Computed values

* As2Co2FeMn [P21/m]: PBE maximum atomic magnetic moment μ_max 3.02 μB, saturation magnetization 0.83 T, spin polarization ratio at the Fermi energy (absolute value) 40 %, ferromagnetic stabilization energy relative to the lowest competing magnetic order 72 meV per magnetic atom
* Fe2HfSb2Ta [I-42d]: PBE maximum atomic magnetic moment μ_max 0.55 μB, saturation magnetization 0.10 T, spin polarization ratio at the Fermi energy (absolute value) 84 %, ferromagnetic stabilization energy relative to the lowest competing magnetic order 6 meV per magnetic atom
* FeMn2N8Sr8 [C2/m]: r²SCAN maximum atomic magnetic moment μ_max 2.50 μB, saturation magnetization 0.00 T, spin polarization ratio at the Fermi energy (absolute value) 0.0 %, ferromagnetic stabilization energy relative to the lowest competing magnetic order -4 meV per magnetic atom
* HNiO4Os [P21]: r²SCAN+U maximum atomic magnetic moment μ_max 1.66 μB, saturation magnetization 0.00 T
* Ce3TlN [Pm-3m]: r²SCAN (remark: the magnetic order is undecided) maximum atomic magnetic moment μ_max 0.85 μB, saturation magnetization 0.00 T, spin polarization ratio at the Fermi energy (absolute value) 0.0 %, ferromagnetic stabilization energy relative to the lowest competing magnetic order -1 meV per magnetic atom
* BaGd2P2 [I4/mmm]: r²SCAN maximum atomic magnetic moment μ_max 7.10 μB, saturation magnetization 0.00 T, spin polarization ratio at the Fermi energy (absolute value) 0.0 %, ferromagnetic stabilization energy relative to the lowest competing magnetic order -7 meV per magnetic atom
* Mn2P3 [Pcca]: r²SCAN (remark: the magnetic order is undecided) maximum atomic magnetic moment μ_max 2.27 μB, saturation magnetization 0.00 T, spin polarization ratio at the Fermi energy (absolute value) 0.0 %
* GdHfN2 [Fd-3m]: PBE maximum atomic magnetic moment μ_max 6.79 μB, saturation magnetization 0.00 T, spin polarization ratio at the Fermi energy (absolute value) 0.0 %, ferromagnetic stabilization energy relative to the lowest competing magnetic order -5 meV per magnetic atom
* Co2FeSe4 [C2/m]: r²SCAN+rVV10 maximum atomic magnetic moment μ_max 3.03 μB, saturation magnetization 0.00 T, spin polarization ratio at the Fermi energy (absolute value) 0.0 %, ferromagnetic stabilization energy relative to the lowest competing magnetic order -43 meV per magnetic atom
* Ni5Th [P6/mmm]: r²SCAN maximum atomic magnetic moment μ_max 0.40 μB, saturation magnetization 0.19 T, spin polarization ratio at the Fermi energy (absolute value) 49 %, ferromagnetic stabilization energy relative to the lowest competing magnetic order 17 meV per magnetic atom
* O5Ru2 [C2/c]: r²SCAN maximum atomic magnetic moment μ_max 0.96 μB, saturation magnetization 0.00 T, ferromagnetic stabilization energy relative to the lowest competing magnetic order -105 meV per magnetic atom
* Ag2TcCl6 [P-31m]: r²SCAN+rVV10 maximum atomic magnetic moment μ_max 2.02 μB, saturation magnetization 0.00 T, ferromagnetic stabilization energy relative to the lowest competing magnetic order -2 meV per magnetic atom
* Br6MoNb [P-31m]: r²SCAN+U+rVV10 maximum atomic magnetic moment μ_max 2.05 μB, saturation magnetization 0.00 T, ferromagnetic stabilization energy relative to the lowest competing magnetic order -9 meV per magnetic atom
* As2Fe4Y [Pnnm]: r²SCAN maximum atomic magnetic moment μ_max 2.80 μB, saturation magnetization 1.15 T, spin polarization ratio at the Fermi energy (absolute value) 51 %, ferromagnetic stabilization energy relative to the lowest competing magnetic order 59 meV per magnetic atom
* LiMnSe2 [P3m1]: r²SCAN+rVV10 maximum atomic magnetic moment μ_max 3.90 μB, saturation magnetization 0.49 T, spin polarization ratio at the Fermi energy (absolute value) 100 %, ferromagnetic stabilization energy relative to the lowest competing magnetic order 12 meV per magnetic atom
* CeCo2Ni2Si [Cmmm]: r²SCAN maximum atomic magnetic moment μ_max 1.32 μB, saturation magnetization 0.00 T, spin polarization ratio at the Fermi energy (absolute value) 0.0 %, ferromagnetic stabilization energy relative to the lowest competing magnetic order -13 meV per magnetic atom
* Li4VI6F [Cm]: r²SCAN+U+rVV10 (remark: the magnetic order is undecided) maximum atomic magnetic moment μ_max 2.00 μB, saturation magnetization 0.00 T, ferromagnetic stabilization energy relative to the lowest competing magnetic order 0.0 meV per magnetic atom
* LiFe2TaO6 [Fdd2]: r²SCAN+U maximum atomic magnetic moment μ_max 3.96 μB, saturation magnetization 0.00 T, ferromagnetic stabilization energy relative to the lowest competing magnetic order -5 meV per magnetic atom
* Hf2Re3Fe [P63/mmc]: r²SCAN maximum atomic magnetic moment μ_max 2.68 μB, saturation magnetization 0.00 T, spin polarization ratio at the Fermi energy (absolute value) 0.0 %, ferromagnetic stabilization energy relative to the lowest competing magnetic order -56 meV per magnetic atom
* NaFeF4 [Cmcm]: r²SCAN+U (remark: the magnetic order is undecided) maximum atomic magnetic moment μ_max 3.86 μB, saturation magnetization 0.62 T, ferromagnetic stabilization energy relative to the lowest competing magnetic order 0.0 meV per magnetic atom
* CaMn3O8Ti [Cm]: r²SCAN (remark: the magnetic order is undecided) maximum atomic magnetic moment μ_max 4.08 μB, saturation magnetization 0.08 T, ferromagnetic stabilization energy relative to the lowest competing magnetic order -19 meV per magnetic atom
* CaMn2Bi2 [P-3m1]: r²SCAN maximum atomic magnetic moment μ_max 4.34 μB, saturation magnetization 0.00 T, ferromagnetic stabilization energy relative to the lowest competing magnetic order -206 meV per magnetic atom [lab value: ordered moment 3.85 μB (trigonal CaAl2Si2-type, for Mn, neutron diffraction)]
* EuIr4B4 [P42/n]: r²SCAN maximum atomic magnetic moment μ_max 6.62 μB, saturation magnetization 0.00 T, spin polarization ratio at the Fermi energy (absolute value) 0.0 %, ferromagnetic stabilization energy relative to the lowest competing magnetic order -1 meV per magnetic atom
* gadolinium tetraboride [P4/mbm]: PBE maximum atomic magnetic moment μ_max 6.88 μB, saturation magnetization 0.00 T, spin polarization ratio at the Fermi energy (absolute value) 0.0 %, ferromagnetic stabilization energy relative to the lowest competing magnetic order -17 meV per magnetic atom [lab value: ordered moment 7.14 μB (single crystal, for Gd, low temperature, 11B-enriched, spherical neutron polarimetry)]
* Lu2O10U3 [C2/m]: r²SCAN maximum atomic magnetic moment μ_max 1.20 μB, saturation magnetization 0.25 T, spin polarization ratio at the Fermi energy (absolute value) 100 %, ferromagnetic stabilization energy relative to the lowest competing magnetic order 5 meV per magnetic atom
* YCrP [P4/nmm]: r²SCAN maximum atomic magnetic moment μ_max 3.23 μB, saturation magnetization 0.00 T, spin polarization ratio at the Fermi energy (absolute value) 0.0 %, ferromagnetic stabilization energy relative to the lowest competing magnetic order -403.9 meV per magnetic atom
* nickel(II) chloride [I212121]: PBE maximum atomic magnetic moment μ_max 1.37 μB, saturation magnetization 0.00 T, ferromagnetic stabilization energy relative to the lowest competing magnetic order -4 meV per magnetic atom [lab value: NiCl2 (R-3m): ordered moment 2.11 μB (for Ni)]
* Mn3Te8Y3 [R-3m]: PBE maximum atomic magnetic moment μ_max 4.16 μB, saturation magnetization 0.10 T, spin polarization ratio at the Fermi energy (absolute value) 94 %, ferromagnetic stabilization energy relative to the lowest competing magnetic order -7.5 meV per magnetic atom
* FeInIrO6 [P3]: r²SCAN+U (remark: the magnetic order is undecided) maximum atomic magnetic moment μ_max 3.98 μB, saturation magnetization 0.00 T
* B2GdRh6Sn [P4/mmm]: r²SCAN maximum atomic magnetic moment μ_max 7.04 μB, saturation magnetization 0.51 T, spin polarization ratio at the Fermi energy (absolute value) 32 %, ferromagnetic stabilization energy relative to the lowest competing magnetic order 10 meV per magnetic atom
* MgMnN2Sr [P-3m1]: r²SCAN maximum atomic magnetic moment μ_max 3.46 μB, saturation magnetization 0.00 T, ferromagnetic stabilization energy relative to the lowest competing magnetic order -596 meV per magnetic atom
* Cl3Gd2N [C2/c]: PBE maximum atomic magnetic moment μ_max 6.77 μB, saturation magnetization 0.00 T, ferromagnetic stabilization energy relative to the lowest competing magnetic order -4 meV per magnetic atom